* rhombohedral SrCaBiSbO6 (R3, no. 146): r2SCAN+D4 atomic volume 14 Å³ per atom
* monoclinic ordered Y2As0.5Sb0.5Bi (P2/m, no. 10): GGA-PBEsol (remark: without LO-TO splitting) ω_max(Γ) 186 cm⁻¹
* C54 titanium disilicide, +1.6% biaxial strain in the (100) plane: PET-OMat-S (machine-learned potential) atomic volume 15 Å³ per atom [measured: unstrained TiSi2 (Fddd): volume = 14.14 Å³/atom (diffraction)]
* Ba3HfTi2P6 (C2/m): PET-MAD-S 1.6 (machine-learned potential) Voigt–Reuss–Hill shear modulus 49.80 GPa, E_VRH 122.1 GPa, largest normal-mode wavenumber at the simulation cell's Brillouin-zone center 336.5 cm⁻¹, enthalpy of mixing ΔH_mix from the R-3m end members BaTiP2 and BaHfP2 4.049 meV atom⁻¹, Poisson's ratio (Hill) 0.226, polycrystalline longitudinal elastic wave velocity vl 5.224 km s⁻¹